First-principles data

crystal; space group; case; functional; volume [Å³ per atom]; measured
Ni2GeS4; Pnma; -; r2SCAN+rVV10; 17; -
double hexagonal close-packed iron monohydride; -; -; r2SCAN; 7; -
YRu2O6; Pbcn; -; r2SCAN; 11; -
Mn2GeTaSe6; P3m1; -; r2SCAN+rVV10; 21; -
V2Au3P3; C2/m; -; r2SCAN+rVV10; 15; -
Cr2CoGa; P3m1; -; r2SCAN; 13; -
Sr3Nb2As4; P21/c; -; r2SCAN; 27; -
LiLa2FeO6; R-3; -; r2SCAN+U; 11; -
Y2AgCuO4; C2/m; -; r2SCAN; 16; -
AuGe2O3(BO3); C2/c; -; r2SCAN; 12; -
Be7C2N2; R3m; -; r2SCAN; 7; -
CaCuSnS2; P21/m; -; r2SCAN; 21; -
LaRuSiO5; P21/c; no spin; r2SCAN; 12; -
ZnGa2S4; P-42m; -; PBEsol; 20; -
PtSe; P42/mmc; -; r2SCAN; 22; -
Ga4Si; P2/c; -; r2SCAN; 20; -
Hf2Mn3Fe; R-3m; -; r2SCAN; 15; -
Fe3As4; C2/m; -; r2SCAN+rVV10; 15; -
CaPtO3; Pnma; no spin; r2SCAN+rVV10; 11; CaPtO3 (Cmcm): volume = 11.40 Å³/atom (diffraction)
Cr2Si5O12; P-1; -; r2SCAN+U; 13; -
HfTiSe3; Pnma; -; r2SCAN+rVV10; 22; -
VCo4; I4/m; -; r2SCAN; 11; -
La2CuTiO6; P21/m; -; HSE06; 12; -
Li2BaFeAlAs3; Pmmn; -; r2SCAN; 20; -